When TiP4O12 (C2/c) is calculated with DFT (r2SCAN), the electron effective mass m* is 5.30 m0.
When rhombohedral Pt3B2 (No. 167) is calculated with DFT (r2SCAN), the ε2 at 3 eV excluding the intraband (Drude) term is 16 and the ε2 at 5 eV excluding the intraband (Drude) term is 13.
We ran DFT (r2SCAN) on tetragonal Hf4MnZn3 (No. 123) and found that its electron occupation of the 5d subshell per hafnium atom is 3.4, its mean energy of the filled hafnium 5d states measured from the Fermi level is -2.01 eV, its electron occupation of the 3d subshell per manganese atom is 6.0, its mean energy of the filled manganese 3d states measured from the Fermi level is -1.38 eV, its electron occupation of the 3d subshell per zinc atom is 9.9 and its mean energy of the filled zinc 3d states measured from the Fermi level is -7.36 eV.
We ran DFT (r2SCAN) on Pd4Sn3Si (Pm) and found that its real relative permittivity (n² − k²) at 633 nm is -1.6 and its ε″(633 nm) is 26.
We ran DFT (r2SCAN) on hexagonal Cs3ReF8 (No. 186) and found that its mean Cs Bader volume is 35.1 Å^3, its mean Re Bader volume is 10.2 Å^3 and its mean F Bader volume is 15.6 Å^3.
When Al2CO (Pna21) is calculated with r²SCAN + SOC, the VB spin splitting is 0.00 meV and the CB spin splitting is 0.00 meV.
We ran hybrid DFT (HSE06) on monoclinic IrHCl6 (No. 12) and found that its maximum magnitude of the atomic-sphere moment μ(Ir) is 0.92 Bohr magnetons and its maximum magnitude of the atomic-sphere moment μ(Cl) is 0.13 Bohr magnetons.
When hexagonal Ti5Bi (No. 189) is calculated with DFT (r2SCAN), the saturation magnetization is 0.003 T and the spin polarization at the Fermi level is 12 %.
We ran r²SCAN+rVV10 shifted to the HSE06 gap on rhombohedral TlInBrCl (No. 160) and found that its ordinary refractive index at 589 nm is 2.44 and its RI at 589 nm (along c) is 2.63.
We ran DFT (r2SCAN) on Pr2Ti2O7 (P21) and found that its formation enthalpy is -3.6 eV/atom.
When triclinic C6H7BrO4 (No. 2) is calculated with hybrid DFT (HSE06), the calculated band gap is 5.7 eV.
When triclinic C9H15NOS (No. 2) is calculated with r²SCAN+rVV10, the formation enthalpy is -0.2 eV/atom.
We ran DFT (r2SCAN) on tetragonal Ag2TaNbO6 (No. 123) and found that its hull distance is 31 meV atom⁻¹, its cohesive energy Ec is 5.85 eV/atom, its volumetric mass density is 7.83 g/cm^3 and its formation energy with SOC is -2.129 eV/atom.
When orthorhombic ScPdSi2 (No. 63) is calculated with DFT (r2SCAN), the mean Sc Bader volume is 11.5 Å^3, the mean Pd Bader volume is 21.3 Å^3 and the mean Si Bader volume is 16.4 Å^3.
We ran r²SCAN+rVV10 on rhombohedral EuSn2Br6 (No. 166) and found that its EFG tensor eigenvalue Vzz for Eu is 3.67 ×10²¹ V/m², its electric field gradient asymmetry η at the europium nucleus is 0.00, its magnitude of e²qQ/h at the Eu site is 80.2 MHz, its highest pure quadrupole resonance frequency of europium is 24.1 MHz, its EFG tensor eigenvalue Vzz for Sn is 1.82 ×10²¹ V/m² and its electric field gradient asymmetry η at the tin nucleus is 0.00.
When monoclinic C6H6CoN8O4 (No. 15) is calculated with r²SCAN+rVV10, the Co local moment is 2.58 Bohr magnetons.
When tetragonal CoRu2Ga3 (No. 123) is calculated with DFT (r2SCAN), the electron occupation of the 3d subshell per cobalt atom is 8.0, the mean energy of the filled cobalt 3d states measured from the Fermi level is -1.66 eV, the electron occupation of the 4d subshell per ruthenium atom is 7.5, the mean energy of the filled ruthenium 4d states measured from the Fermi level is -2.09 eV, the electron occupation of the 4s subshell per gallium atom is 1.0 and the mean energy of the filled gallium 4s states measured from the Fermi level is -7.54 eV.
When ruthenium-99 Mössbauer spectra of monoclinic Nb4NiRu5 (No. 12) is calculated with DFT (r2SCAN), the average isomer shift relative to Ru metal is 0.00 mm/s.
When trigonal SrScInBr6 (No. 163) is calculated with r²SCAN+rVV10, the magnitude of e²qQ/h at the Sc site is 0.920 MHz, the highest pure quadrupole resonance frequency of scandium is 0.197 MHz, the EFG tensor eigenvalue Vzz for In is 0.58 ×10²¹ V/m², the electric field gradient asymmetry η at the indium nucleus is 0.00, the magnitude of e²qQ/h at the In site is 10.8 MHz and the highest pure quadrupole resonance frequency of indium is 1.80 MHz.
When hexagonal Hf4InC2Bi (No. 187) is calculated with DFT (r2SCAN), the R(450 nm) is 47 %, the R(550 nm) is 52 %, the R(633 nm) is 52 % and the R(650 nm) is 53 %.
We ran DFT (r2SCAN) on orthorhombic Gd2Au (No. 62) and found that its mean Gd Bader volume is 21.6 Å^3 and its mean Au Bader volume is 37.9 Å^3.
When monoclinic La3FeCu (No. 12) is calculated with DFT (r2SCAN), the calculated band gap is 0.0 eV.
We ran DFT (r2SCAN) on Nb2P (Pmma) and found that its stiffness matrix element C11 is 369 GPa, its stiffness matrix element C12 is 140 GPa, its stiffness matrix element C13 is 145 GPa, its stiffness matrix element C22 is 337 GPa, its stiffness matrix element C23 is 135 GPa and its stiffness matrix element C33 is 356 GPa.
We ran r²SCAN+rVV10 on C10H10Cl4N6Zn (Cmc21) and found that its hull distance is 205 meV atom⁻¹, its cohesive energy Ec is 4.65 eV/atom and its volumetric mass density is 1.77 g/cm^3.
We ran r²SCAN+rVV10 on LiAuI4 (P21/c) and found that its first-neighbor distance r(Au–I) is 2.65 Å and its first-neighbor distance r(Li–I) is 2.95 Å.
When tetragonal RbNaO (No. 129) is calculated with DFT (r2SCAN), the electron occupation of the 4p subshell per rubidium atom is 5.9, the VBM-referenced center of mass of the occupied Rb 4p partial DOS is -11.14 eV, the electron occupation of the 2p subshell per oxygen atom is 5.4 and the VBM-referenced center of mass of the occupied O 2p partial DOS is -0.46 eV.
When K4Cu2SbAs (Amm2) is calculated with r²SCAN+rVV10 shifted to the HSE06 gap, the a-axis refractive index at 589 nm is 3.24, the refractive index nb at 589 nm is 2.60 and the RI at 589 nm (along c) is 3.11.
In the lab, CrCl3·6H2O (R-3c) shows a volume of 11.10 Å³/atom (diffraction). When CrCl3·6H2O (R-3c) is calculated with r²SCAN+U+rVV10, the average volume per atom is 11 Å^3/atom.
We ran DFT (r2SCAN) on hexagonal KCrAlH6 (No. 187) and found that its formation enthalpy is -0.2 eV/atom.
In the lab, BaAu2SnS4 (C2221) shows a density of 6.34 g/cm³ (orthorhombic, calculated from lattice parameters). We ran r²SCAN+rVV10 on orthorhombic BaAu2SnS4 (No. 20) and found that its G-modulus is 15.5 GPa, its Young's modulus (Y) is 40.8 GPa, its Poisson's ratio is 0.32, its volumetric mass density is 6.40 g/cm^3, its K is 34.4 GPa and its universal anisotropic index is 0.69.
When orthorhombic Na3B20 (No. 65) is calculated with DFT (r2SCAN), the volume-normalized absorption cross section of a small nanosphere in water (400–700 nm) is 2.0 μm²/μm³ and the volume-normalized absorption cross section of a small nanosphere in water (700–1350 nm) is 17 μm²/μm³.
We ran r²SCAN+rVV10 on rhombohedral La7CoBr12 (No. 148) and found that its mean La Bader volume is 24.2 Å^3, its mean Co Bader volume is 29.4 Å^3 and its mean Br Bader volume is 39.8 Å^3.